{"formula": "TiRh2Al(100) slab", "sg": "I4/mmm", "case": "8.2 Å slab", "xc": "HISS", "computed energy gap [eV]": 0.0}
{"formula": "Sr2Ni2SnSi3", "sg": "Cm", "xc": "DFT-PBEsol", "density of electronic states g(E) within roughly 0.4 eV on either side of the Fermi level [states/eV per atom]": 0.449, "energy relative to the composition-weighted average of SrNiSi2 and SrNiSn2 in their Cmcm forms [meV atom⁻¹]": 27.36}
{"formula": "Au2CuAgS8", "sg": "P2", "xc": "DFT-PBEsol", "average volume per atom [Å³ per atom]": 19}
{"formula": "Sb2VO5", "sg": "P-1", "case": "Ge-for-Sb substitution, 1 out of 8", "xc": "DFT-HSE06", "computed energy separation between the highest filled and lowest empty states [eV]": 1.426, "total spin moment ms of the cell [Bohr magnetons]": 1, "largest atomic spin magnetic moment [Bohr magnetons]": 1.005}
{"formula": "Y5Rh2Sn", "sg": "Fmmm", "case": "neutral Sn vacancy, 32 atoms per supercell", "xc": "DFT-r2SCAN", "density of electronic states g(E) within roughly 0.4 eV on either side of the Fermi level [states/eV per atom]": 0.851}
{"formula": "Ta5W2(0001) slab", "sg": "R-3m", "case": "13.0 Å slab", "xc": "DFT-r2SCAN", "E_surf [J m-2]": 3.4}
{"formula": "Ga4AlAs4Sb(11-20) slab", "sg": "R3m", "case": "8.1 Å slab", "xc": "SevenNet-l3i5 (machine-learned potential)", "E_surf [J m-2]": 0.5}
{"formula": "Sr2IrO3", "sg": "Immm", "xc": "BEEF-vdW", "computed energy gap [eV]": 0.0}
{"formula": "LaCo2Ga5(100) slab", "sg": "Immm", "case": "6.0 Å slab", "xc": "DFT-r2SCAN", "E_surf [J m-2]": 1.4}
{"formula": "WMoSTe2Se", "sg": "Pm", "xc": "rev-vdW-DF2", "average volume per atom [Å³ per atom]": 23}
{"formula": "Ti2Sn", "sg": "I4/mmm", "xc": "DFT (LDA)", "average volume per atom [Å³ per atom]": 17, "lab value": "Ti2Sn (P63/mmc): volume 17.81 Å³/atom (diffraction)"}
{"formula": "PdNb2Se5S", "sg": "Cm", "xc": "r2SCAN+D3(BJ)", "ρ_calc [g/cm^3]": 6.133, "mean nearest-neighbour (NN) spacing [Å]": 2.498, "unit-cell edge length a [Å]": 12.50, "unit-cell parameter b [Å]": 3.361, "unit-cell parameter c [Å]": 10.37, "conventional-cell β [deg]": 116.6}
{"formula": "Ir3Rh2", "sg": "I4/mmm", "case": "Co substituting for Rh, 1 in 10", "xc": "DFT-r2SCAN", "remark": "doubtful", "total spin moment ms of the cell [Bohr magnetons]": 2.925}
{"formula": "ScAlTa2O8", "sg": "P1", "xc": "DFT-r2SCAN", "average volume per atom [Å³ per atom]": 10}
{"formula": "LaY3S6(010) slab", "sg": "P21/m", "case": "6.0 Å slab", "xc": "SG4", "remark": "doubtful: it includes the strain energy of another functional's geometry", "E_surf [J m-2]": 0.9}
{"formula": "NbIr3", "sg": "Pm-3m", "case": "Pb substituting for Ir, 1 in 24", "xc": "HSE12s", "density of electronic states g(E) within roughly 0.4 eV on either side of the Fermi level [states/eV per atom]": 0.279}
{"formula": "Sc2Zn(100) slab", "sg": "I4/mmm", "case": "8.1 Å slab", "xc": "HISS", "remark": "doubtful: it includes the strain energy of another functional's geometry", "E_surf [J m-2]": 1.5}
{"formula": "IrNi2CuAl4", "sg": "Pmm2", "case": "neutral Cu-on-Ir antisite (next to 8 Al, 3 Cu and 3 Ir), vs. pure elements, 32 atoms/cell", "xc": "PET-OMat-S (machine-learned potential)", "defect formation enthalpy ΔHf [eV]": 1.3}
{"formula": "Ti2InGa", "sg": "P4/mmm", "case": "neutral In vacancy, vs. pure elements, 32 atoms/cell", "xc": "DFT-PBEsol", "defect formation enthalpy ΔHf [eV]": 2.1}
{"formula": "CdInSbS", "sg": "R3m", "case": "Ag substituting for Cd, 1 in 7", "xc": "r2SCAN+D3(BJ)-ATM+SOC", "remark": "doubtful", "ΔE_sub [eV]": 1.0}
{"formula": "Ag2Cu3Al2", "sg": "P3m1", "case": "In-for-Al substitution (site 3 of 4), doped with 6.25% indium", "xc": "DFT (LDA)", "density of electronic states g(E) within roughly 0.4 eV on either side of the Fermi level [states/eV per atom]": 0.257}
{"formula": "LiOsCl6", "sg": "C2/m", "case": "neutral Cl-on-Li antisite, 32-atom cell", "xc": "vdW-DF2", "computed largest Eg near the Fermi energy [eV]": 0.343, "computed energy separation between the highest filled and lowest empty states [eV]": 0.343}
{"formula": "YCd2BiO6", "sg": "R3", "case": "neutral Cd vacancy (site 2 of 2), 30-atom cell, from the pure elements", "xc": "DFT-HSE06", "remark": "doubtful: it includes the strain energy of another functional's geometry", "defect formation enthalpy ΔHf [eV]": 6.0}
{"formula": "ZrPdNiSn(110) slab", "sg": "F-43m", "case": "6.8 Å slab", "xc": "DFT-r2SCAN", "density of electronic states g(E) within roughly 0.2 eV on either side of the Fermi level [states/eV per atom]": 0.741}
{"formula": "TiMoC(11-20) slab", "sg": "R3m", "case": "7.5 Å slab", "xc": "DFT-PBEsol", "WF [eV]": 3.4}
{"formula": "YHfCo4", "sg": "F-43m", "case": "Lu substituting for Y, 1 in 4", "xc": "DFT-PBEsol", "remark": "doubtful: two programs disagree under PBEsol", "total spin moment ms of the cell [Bohr magnetons]": 11.24}
{"formula": "LaSeCl", "sg": "Pnma", "case": "neutral La vacancy, 24-atom cell, from the pure elements", "xc": "DFT-PBEsol", "defect formation enthalpy ΔHf [eV]": 8.2}
{"formula": "Cs2NaIrCl6", "sg": "P-3m1", "case": "O-for-Cl substitution, 1 out of 18", "xc": "DFT-HSE06", "unit-cell edge length a [Å]": 7.345, "unit-cell parameter c [Å]": 6.642, "average nearest-neighbor distance at the doped site [Å]": 1.874, "per-atom volume change ΔV/V0 [%]": -1.668}
{"formula": "SnPt2S2Se4", "sg": "C2/m", "case": "neutral Pt-on-Se antisite (next to 3 Pt), 27-atom cell", "xc": "MVS", "computed largest Eg near the Fermi energy [eV]": 0.938, "computed energy separation between the highest filled and lowest empty states [eV]": 0.938}
{"formula": "Ga2TeSe4", "sg": "C2/m", "xc": "r2SCAN+D3(BJ)", "hole effective mass mh* harmonically averaged over directions [m0]": 0.512, "G_VRH [GPa]": 15.05, "Young's modulus (Voigt–Reuss–Hill average) [GPa]": 36.69, "ν_VRH": 0.219}
{"formula": "NbNi2Si2", "sg": "I4/mmm", "case": "Co-for-Ni substitution, 1 out of 10", "xc": "HISS", "density of electronic states g(E) within roughly 0.4 eV on either side of the Fermi level [states/eV per atom]": 0.260, "DOS spin polarization near EF [%]": -3.85, "total spin moment ms of the cell [Bohr magnetons]": 2.386, "largest atomic spin magnetic moment [Bohr magnetons]": 1.627}
{"formula": "SrPtGe", "sg": "P213", "xc": "DFT-PBEsol", "heat of formation [eV per atom]": -0.9}